Compound	Symmetry	Theory	Result	measured
GeNi2Sc	R-3m, no. 166	r2SCAN	computed band gap 0.00 eV	-
V2O3F3	P1	r2SCAN+U	density ρ 2.72 g/cm3; decomposition energy ΔEd (compound minus competing phases) 17 meV atom⁻¹	-
EuN4P2	I-4, no. 82	PBE	bulk elastic modulus 129 GPa	-
hexagonal diamond Si	P63/mmc, no. 194	r2SCAN	volume 20.2 Å³ per atom	Si (Fd-3m): volume = 20.02 Å³/atom (diffraction)